DFT results

| compound | symmetry | system | functional | remark | result | measured |
|---|---|---|---|---|---|---|
| CsLaS2 | R-3m | on the lattice of CsErS2 | HSE | - | calculated minimum direct band gap 3.138 eV | - |
| Cs2SrPbCl6 | Fm-3m | on the lattice of Cs2SrCdCl6 | HSE | - | calculated minimum direct band gap 5.191 eV | - |
| Mg2ZnPb3Se3Te3 | #157 | - | HISS | - | calculated minimum direct band gap 1.773 eV; harmonic mean of the directional hole effective masses 0.485 m0; isotropic shear modulus μ (Hill approximation) 16.94 GPa; E_Hill 44.29 GPa; Poisson's ratio from the Hill-averaged bulk and shear moduli 0.308; polycrystalline P-wave velocity 3.162 km/s | - |
| InGaSe2 | Cm | - | HSE06+D3(BJ) | - | calculated minimum direct band gap 1.856 eV | - |
| BaSrScNbO6 | Cm | -0.5% biaxial strain in the (001) plane | HSE | - | calculated minimum direct band gap 4.420 eV | - |
| SrMgGe | Pnma | - | HSE | - | calculated minimum direct band gap 0.440 eV | - |
| Al5P4As | Imm2 | at 4 GPa | DD-r2SCANH | - | calculated minimum direct band gap 2.260 eV | - |
| HfPtS2Se2 | #12 | - | HISS+SOC | - | calculated minimum direct band gap 1.491 eV | - |
| GaAl4N2P3 | #119 | -1.2% biaxial strain parallel to (001) | HSE | - | calculated minimum direct band gap 0.488 eV | - |
| AlBN2 | Pmn21 | - | vdW-DF3-opt1 | - | calculated minimum direct band gap 4.544 eV | - |
| Ag2CdI4 | #121 | +2.4% (100) biaxial strain, out-of-plane dimension fixed | HSE | - | calculated minimum direct band gap 2.951 eV; energy difference ΔE with respect to the unstrained lattice 3.188 meV/atom; mean biaxial stress (tension positive) 0.512 GPa | - |
| SrMoO4 | #166 | - | HSE | - | calculated minimum direct band gap 2.468 eV | - |
| GePb2Te3 | #164 | 6 GPa | r²SCAN | - | calculated minimum direct band gap 0.632 eV | - |
| ScAuSe2 | #160 | - | HISS | - | calculated minimum direct band gap 2.169 eV | - |
| ordered PbSe0.5Te0.5 | #164 | - | HSE | - | calculated minimum direct band gap 1.405 eV | PbSe0.5Te0.5 (alloy, Fm-3m): band gap = 0.3 eV (300 K, optical gap) |
| CsTlIn2Cl4 | #10 | - | evGW0@r2SCAN | - | calculated minimum direct band gap 4.111 eV | - |
| SiO2 | #4 | 16 GPa | HSE | - | calculated minimum direct band gap 7.987 eV | SiO2 (P42/mnm) at ambient pressure: optical gap = 8.75 eV (single crystal, 290 K, optical absorption threshold) |
| TiAuIn | #216 | - | GW (G0W0 from r2SCAN) | - | calculated minimum direct band gap 1.355 eV | - |
| MgLa2HfO6 | #12 | - | PBEsol+U | - | calculated minimum direct band gap 4.187 eV | - |
| Sr2TaNO3 | #63 | -3.6% (010) biaxial strain, out-of-plane dimension fixed | LMBJ | - | calculated minimum direct band gap 2.128 eV | - |
| Ag2HgGeTe4 | #82 | - | B1WC | - | calculated minimum direct band gap 0.507 eV | - |
| Ga3AlAs3P | R3m | - | HISS+SOC | - | calculated minimum direct band gap 1.925 eV | - |
| SrGeP2O8 | #12 | - | r2SCAN+D3(BJ) | - | calculated minimum direct band gap 5.495 eV | - |
| Rb2HfCl2I4 | #12 | - | r2SCAN+SOC | - | calculated minimum direct band gap 2.596 eV | - |
| cubic ScN | - | - | r²SCAN | - | calculated minimum direct band gap 1.292 eV | smallest direct gap = 2.1 eV (rock-salt) |
| Rb4LiI5 | R-3m | - | GGA-PBEsol | - | calculated minimum direct band gap 3.625 eV | - |
| CrSi2 | #70 | - | HSE | - | calculated minimum direct band gap 1.094 eV | CrSi2 (P6222): smallest direct gap = 0.67 eV (optical absorption) |
| ordered MgBiS2Br0.5Cl0.5 | #8 | - | WC | - | calculated minimum direct band gap 2.325 eV | - |
| KTlAgTaSe4 | #23 | at the lattice parameters of KTlInTaSe4 | DD-r2SCANH | - | calculated minimum direct band gap 2.551 eV | - |
| HfZrS2Se2 | C2/m | on the lattice of HfVS2Se2 | HSE | doubtful | calculated minimum direct band gap 0.228 eV | - |
| wurtzite BeS | P63mc | +2% biaxial strain in the (0001) plane | HSE | - | calculated minimum direct band gap 5.958 eV | - |
| Al3NP2 | #115 | +1.5% [001] uniaxial strain | r2SCANh | - | calculated minimum direct band gap 1.161 eV; energy difference ΔE with respect to the unstrained lattice 1.007 meV/atom; uniaxial stress (tension positive) 1.431 GPa | - |